First-principles data

B11 AgZr / GGA-PBEsol / in-plane ρλ product 11.57 10⁻¹⁶ Ω m² / ρ0 × λ (∥ c) 15.19 10⁻¹⁶ Ω m²
ZnMgK2F6 in Fm-3m, #225 / PET-OMAD-S (machine-learned potential) / average volume per atom 13.0 A^3/atom
AlB2N2P in I-4m2 / PET-MAD-S 1.6 (machine-learned potential) / average volume per atom 9.4 A^3/atom
Hg2Pt in P4/mmm, #123 / GGA-PBEsol (remark: without LO-TO splitting) / highest phonon wavenumber at q = 0 (without LO–TO splitting) 167 cm-1
Ga3Nb in I4/mmm, #139, biaxially strained by -1.5% in the (001) plane / DFT-LDA / computed band-gap energy 0.00 eV
WVHfC2 in R3m, #160 / MACE-MPA-0 (machine-learned potential) / bulk modulus B 260 GPa
Al2CuTi in P-6m2, #187 / r²SCAN / DOS within ~0.2 eV of EF 0.423 states/eV per atom / average electron speed at the Fermi level 4.188 10⁵ m/s / GH 77.77 GPa / E_VRH 191.8 GPa / elastic constant C11 194.8 GPa / elastic constant C12 71.11 GPa
CdPbSe2 in R-3m, #166 / PET-OMAD-S (machine-learned potential) / average volume per atom 25.2 A^3/atom
AlCuTa2 in P4/mmm, #123 / r²SCAN / bulk modulus B 178 GPa
alpha-beryllia / GGA-PBE / electron band mass 0.55 m_e
wurtzite aluminium nitride in P63mc, #186, biaxially strained by +1% in the (0001) plane / GGA-PBEsol / lattice parameter a 3.152 Å / c-axis lattice parameter 4.964 Å / D_calc 3.187 g/cm³ / nearest-neighbor distance averaged over all atoms 1.907 Å / shortest center-to-vertex distance in the Al coordination polyhedron 1.907 Å / maximum first-shell bond length around aluminum 1.911 Å; vs experiment: unstrained AlN (point group 6mm, P63mc): density 3.26 g/cm³; unstrained AlN (wurtzite, P63mc): a = 3.111 Å
CaF2-type cobalt disilicide, ε_[001] = +0.75%, uniaxial / GFN1-xTB (tight binding) / strain energy Es 0.239 meV atom⁻¹ / uniaxial stress σ (positive in tension) 0.693 GPa
indium(II) telluride-II / GGA-PBEsol / average volume per atom 29.2 A^3/atom; vs experiment: volume 29.22 Å³/atom (diffraction)
Ga2PN in P-4m2, #115 / PBE0 / computed band-gap energy 1.03 eV
WV3 in Fm-3m, #225 / GGA-PBEsol / DOS within ~0.4 eV of EF 1.346 states/eV per atom / GH 57.47 GPa / E_VRH 159.1 GPa / highest phonon frequency at q = 0 for the cell used in the calculation 286.1 cm-1 / enthalpy of mixing ΔH_mix with respect to pure Im-3m vanadium and Im-3m tungsten -42.76 meV atom⁻¹ / ν (Hill average) 0.384
InTiN2 in P4/nmm, #129, superlattice with a 2 + 2 repeat / PET-MAD-S 1.6 (machine-learned potential) / GH 128.5 GPa / E_VRH 319.6 GPa / ν (Hill average) 0.244 / polycrystalline longitudinal elastic wave velocity vl 7.324 km s⁻¹ / shear sound speed (polycrystalline) 4.263 km s⁻¹ / Debye characteristic temperature from elastic data 629.4 K
beta′-AgMg, at a pressure of 10 GPa / PBE+D4 / average volume per atom 16.0 A^3/atom; vs experiment: AgMg (Pm-3m) at ambient pressure: volume 17.64 Å³/atom (diffraction)
lanthanum diiodide in Fm-3m, #225 / r²SCAN / average volume per atom 40.3 A^3/atom; vs experiment: LaI2 (I4/mmm): volume 35.81 Å³/atom (diffraction)
ZrHfN2 in P-6m2, #187 / PET-MAD-S 1.6 (machine-learned potential) / lowest optical phonon frequency at Γ (imaginary shown as negative) 154.3 cm-1
NbTaN2 in P-3m1, #164 / r²SCAN (remark: without LO-TO splitting) / highest phonon wavenumber at q = 0 (without LO–TO splitting) 681 cm-1
zincblende cadmium(II) telluride in F-43m, #216 / r²SCAN+D3(BJ) / average volume per atom 34.7 A^3/atom; vs experiment: volume 34.01 Å³/atom (diffraction)
SrAs2O6 in P-31m, #162 / GGA-PBEsol / D_calc 4.894 g/cm³ / nearest-neighbor distance averaged over all atoms 1.927 Å / lattice parameter a 4.902 Å / c-axis lattice parameter 5.436 Å / As-site bond length averaged over the 6 nearest neighbours 1.854 Å; vs experiment: a = 4.85, c = 5.41 Å (PbSb2O6 type)
Zn2SeTe in P-4m2, #115, ε_[001] = +2%, uniaxial / Stillinger-Weber (force field) / strain energy Es 2.017 meV atom⁻¹ / uniaxial stress σ (positive in tension) 1.268 GPa
InPS4 in I-4, #82 / GGA-PBEsol / Debye characteristic temperature from elastic data 228.9 K